Calculated properties

crystal	symmetry	case	functional	result	lab value
monoclinic chromous sulfide	-	-	r2SCAN meta-GGA	magnetic moment 0.0 μB/atom	-
copper monoxide (CuO)	C2/c	-	HSE06 hybrid DFT	volume 10 Å³/atom	CuO (Cc): volume = 10.19 Å³/atom (diffraction)
MgGa2GeO6	P2/c	-	r2SCAN meta-GGA	density 5.16 g/cm³; cohesive energy 4.99 eV/atom	-
Co4PdS5	I-4	double counting: fixed, bands: pbesol, kelvin: 600	PBEsol+DMFT at 600 K with a fixed double counting, paramagnetic	paramagnet's gap by DMFT 0.0 eV; mass enhancement by DMFT 2.10; electronic heat capacity coefficient γ by DMFT, per formula unit 67.8 mJ/(mol K²); paramagnet's largest lasting local moment along one axis by DMFT 0.92 μB; largest instantaneous local moment along one axis by DMFT 1.75 μB	-